{"formula": "CaH2 (calcium dihydride)", "sg": "No. 225", "case": "at 16 GPa", "expt.": "CaH2 (Pnma) at ambient pressure: volume = 11.98 Å³/atom (diffraction)", "xc": "PBE+D3(BJ)", "atomic volume [Å3/atom]": 10.2}
{"formula": "GaAl2As3", "sg": "No. 156", "xc": "GFN1-xTB (tight binding)", "atomic volume [Å3/atom]": 22.4}
{"formula": "Ge3Si", "sg": "No. 12", "xc": "GGA-PBE", "atomic volume [Å3/atom]": 23.1}
{"formula": "MgPtO2", "sg": "No. 166", "case": "+3% uniaxial strain along [11-20]", "xc": "SevenNet-0 (machine-learned potential)", "atomic volume [Å3/atom]": 11.8}
{"formula": "Nb4AsP3", "sg": "No. 25", "xc": "GGA-PBEsol", "atomic volume [Å3/atom]": 15.9}
{"formula": "HfZr2Al", "sg": "No. 225", "xc": "GGA-PBE", "atomic volume [Å3/atom]": 20.9}
{"formula": "Mg2PI", "sg": "No. 156", "xc": "PBE+D3+SOC", "atomic volume [Å3/atom]": 25.5}
{"formula": "Ba2SrTi3O9", "sg": "No. 6", "xc": "MACE-MPA-0 (machine-learned potential)", "atomic volume [Å3/atom]": 13.1}